hexagonal YPdAl: calculated and measured properties

Lattice constant a: calculated: PBEsol 7.067 Å; r2SCAN 7.327 Å; PBE 7.173 Å | experiment: 7.22 Å (300 K, X-ray powder diffraction)
Lattice constant c: calculated: PBEsol 3.828 Å; PBE 4.061 Å; r2SCAN 3.853 Å | experiment: 3.943 Å (300 K, X-ray powder diffraction)